Cu6SbAsS8 in Pm, -2.4% biaxial strain in the (100) plane / DFT-PBE / a: 6.349 angstrom / length of lattice vector b: 7.375 angstrom / c: 6.392 angstrom / crystallographic density D$_x$: 4.629 g cm⁻³ / mean nearest-neighbour (NN) spacing: 2.283 angstrom / min. Cu–1NN distance: 2.267 angstrom
ordered Mg$_{0.5}$Cd$_{0.5}$Cl$_2$, freestanding sheet, uniaxial ΔL/L$_0$ = -2% along the in-plane direction orthogonal to a shortest lattice vector / DFT-PBEsol / a: 6.470 angstrom / length of lattice vector b: 7.307 angstrom / mean nearest-neighbour (NN) spacing: 2.518 angstrom / height difference Δz between the highest and lowest atoms: 2.871 angstrom / min. Cd–1NN distance: 2.606 angstrom / longest center-to-vertex distance in the Cd coordination polyhedron: 2.637 angstrom
InB$_3$N$_4$ in Imm2, at p = 3 GPa / rVV10 / a: 2.686 angstrom / length of lattice vector b: 12.49 angstrom / c: 5.168 angstrom / crystallographic density D$_x$: 3.893 g cm⁻³ / mean nearest-neighbour (NN) spacing: 1.524 angstrom / mean distance d$_{avg}$ of the 3 nearest atoms from the In site: 1.902 angstrom
ordered Zr$_{0.5}$Ti$_{0.5}$Si in Pmmn / DFT-PBEsol / a: 3.675 angstrom / length of lattice vector b: 7.451 angstrom / c: 4.731 angstrom / crystallographic density D$_x$: 5.006 g cm⁻³ / mean nearest-neighbour (NN) spacing: 2.607 angstrom
Sn4SiGe3 in P3m1, +1.5% biaxial strain in the (0001) plane / DFT-PBEsol / a: 4.350 angstrom / c: 14.04 angstrom / crystallographic density D$_x$: 5.204 g cm⁻³ / mean nearest-neighbour (NN) spacing: 2.580 angstrom / min. Ge–1NN distance: 2.464 angstrom / longest center-to-vertex distance in the Ge coordination polyhedron: 2.659 angstrom
ordered PtSi$_{0.25}$Ge$_{0.75}$ in Pm / DFT-PBE / a: 5.538 angstrom / length of lattice vector b: 3.775 angstrom / c: 7.118 angstrom / crystallographic density D$_x$: 11.60 g cm⁻³ / mean nearest-neighbour (NN) spacing: 2.449 angstrom / conventional unit cell angle β: 99.08 °
AgCuGa2Se4 in I-4, -2% biaxial strain in the (001) plane / DFT-PBEsol / a: 5.625 angstrom / c: 11.50 angstrom / crystallographic density D$_x$: 5.721 g cm⁻³ / mean nearest-neighbour (NN) spacing: 2.421 angstrom / min. Ga–1NN distance: 2.434 angstrom / longest center-to-vertex distance in the Ga coordination polyhedron: 2.441 angstrom
Ga$_2$Al$_4$As$_3$Sb$_3$ in Cm, ε$_{biax}$ = +1.5% in the (100) plane / DFT-PBEsol / a: 17.89 angstrom / length of lattice vector b: 4.249 angstrom / c: 8.511 angstrom / crystallographic density D$_x$: 4.425 g cm⁻³ / mean nearest-neighbour (NN) spacing: 2.518 angstrom / min. Sb–1NN distance: 2.617 angstrom
Li2SiO3 in Cmc21, -0.8% biaxial strain in the (100) plane / DFT (LDA) / a: 9.306 angstrom / length of lattice vector b: 5.249 angstrom / c: 4.575 angstrom / crystallographic density D$_x$: 2.674 g cm⁻³ / mean nearest-neighbour (NN) spacing: 1.705 angstrom / min. Li–1NN distance: 1.881 angstrom [measured: Li2SiO3 (Cmc21): a = 9.36, b = 5.395, c = 4.675 Å (diffraction, on the paper's own axes); unstrained Li2SiO3 (Cmc21): density 2530 kg/m³ (298 K, theoretical density)]
Sn7Si in Cm, -0.75% biaxial strain in the (001) plane / DFT-PBEsol / a: 16.64 angstrom / length of lattice vector b: 4.479 angstrom / c: 7.837 angstrom / crystallographic density D$_x$: 5.497 g cm⁻³ / mean nearest-neighbour (NN) spacing: 2.709 angstrom / min. Si–1NN distance: 2.628 angstrom
La-123 (Ba$_2$LaCu$_3$O$_7$) / DFT-PBEsol / a: 3.857 angstrom / length of lattice vector b: 3.907 angstrom / c: 11.63 angstrom / crystallographic density D$_x$: 6.787 g cm⁻³ / mean nearest-neighbour (NN) spacing: 2.095 angstrom / min. O–1NN distance: 1.852 angstrom [measured: a = 3.923, c = 11.782 Å (La-123 structure, X-ray diffraction, on the paper's own axes)]
WGeSi in I4mm, ε$_{biax}$ = -3% in the (001) plane / DFT-PBEsol / a: 3.155 angstrom / c: 8.123 angstrom / crystallographic density D$_x$: 11.69 g cm⁻³ / mean nearest-neighbour (NN) spacing: 2.592 angstrom / min. W–1NN distance: 2.574 angstrom / longest center-to-vertex distance in the W coordination polyhedron: 2.777 angstrom
Ca$_2$Cd$_6$SiGe in P4mm, -2.4% uniaxial deformation along [001] / DFT-PBEsol / a: 6.238 angstrom / c: 5.864 angstrom / crystallographic density D$_x$: 6.223 g cm⁻³ / mean nearest-neighbour (NN) spacing: 2.749 angstrom / min. Ge–1NN distance: 2.552 angstrom / longest center-to-vertex distance in the Ge coordination polyhedron: 2.743 angstrom
Cd3SeTe2 in Imm2, -1.5% biaxial strain in the (010) plane / DFT-r2SCAN / a: 4.476 angstrom / length of lattice vector b: 13.83 angstrom / c: 6.304 angstrom / crystallographic density D$_x$: 5.715 g cm⁻³ / mean nearest-neighbour (NN) spacing: 2.709 angstrom / min. Se–1NN distance: 2.655 angstrom
GaVC2 in P3m1 / DFT-PBEsol / a: 3.373 angstrom / c: 9.344 angstrom / crystallographic density D$_x$: 5.219 g cm⁻³ / mean nearest-neighbour (NN) spacing: 1.941 angstrom / min. Ga–1NN distance: 1.976 angstrom / longest center-to-vertex distance in the Ga coordination polyhedron: 2.103 angstrom
ordered Cd$_{0.25}$Zn$_{0.75}$O in Cm, ε$_{biax}$ = +3.6% in the (001) plane / DFT-PBEsol / a: 12.60 angstrom / length of lattice vector b: 3.421 angstrom / c: 5.611 angstrom / crystallographic density D$_x$: 5.915 g cm⁻³ / mean nearest-neighbour (NN) spacing: 2.010 angstrom / min. Zn–1NN distance: 1.971 angstrom
Hf2Ti3N5 in R-3m, -1% uniaxial strain along [0001] / DFT-PBE / a: 3.108 angstrom / c: 37.35 angstrom / crystallographic density D$_x$: 9.096 g cm⁻³ / mean nearest-neighbour (NN) spacing: 2.175 angstrom / min. Ti–1NN distance: 2.146 angstrom / longest center-to-vertex distance in the Ti coordination polyhedron: 2.171 angstrom
BaZrAu$_4$Al$_4$ in P4mm, at p = 4 GPa / DFT-PBE / a: 4.344 angstrom / c: 10.53 angstrom / crystallographic density D$_x$: 9.397 g cm⁻³ / mean nearest-neighbour (NN) spacing: 2.662 angstrom / min. Zr–1NN distance: 3.265 angstrom / longest center-to-vertex distance in the Zr coordination polyhedron: 3.295 angstrom
Sn2PtTe3S2Se in P3m1 / PBE+D3(BJ) / a: 3.929 angstrom / c: 16.41 angstrom / crystallographic density D$_x$: 7.254 g cm⁻³ / mean nearest-neighbour (NN) spacing: 2.717 angstrom
La2WSe6 in R-3, at 1.5 GPa / DFT-PBE / a: 7.124 angstrom / c: 15.21 angstrom / crystallographic density D$_x$: 6.972 g cm⁻³ / mean nearest-neighbour (NN) spacing: 2.625 angstrom / average first-shell bond length around the Se site: 2.522 angstrom
GeSnS2 in P4mm, at 4 GPa / rev-vdW-DF2 / a: 4.665 angstrom / c: 3.824 angstrom / crystallographic density D$_x$: 5.097 g cm⁻³ / mean nearest-neighbour (NN) spacing: 2.587 angstrom / min. S–1NN distance: 2.546 angstrom / longest center-to-vertex distance in the S coordination polyhedron: 2.709 angstrom
Sc$_2$MgHfO$_6$ in R$\bar{3}$, at p = 3 GPa / DFT-r2SCAN / a: 5.301 angstrom / c: 14.59 angstrom / crystallographic density D$_x$: 5.452 g cm⁻³ / mean nearest-neighbour (NN) spacing: 2.032 angstrom / mean distance d$_{avg}$ of the 6 nearest atoms from the Mg site: 2.098 angstrom
Ge2Bi2Te5 in Cm, +1% biaxial strain in the (010) plane / DFT-PBE / a: 13.96 angstrom / length of lattice vector b: 6.190 angstrom / c: 9.859 angstrom / crystallographic density D$_x$: 6.484 g cm⁻³ / mean nearest-neighbour (NN) spacing: 2.876 angstrom / min. Bi–1NN distance: 2.957 angstrom [measured: unstrained Ge2Bi2Te5 (trigonal, P-3m1): density 7.17 g/cm³ (293 K, from X-ray cell)]
ZrWO$_5$ in Pm / DFT-PBEsol / a: 3.882 angstrom / length of lattice vector b: 3.780 angstrom / c: 6.557 angstrom / crystallographic density D$_x$: 6.189 g cm⁻³ / mean nearest-neighbour (NN) spacing: 1.889 angstrom / conventional unit cell angle β: 98.08 °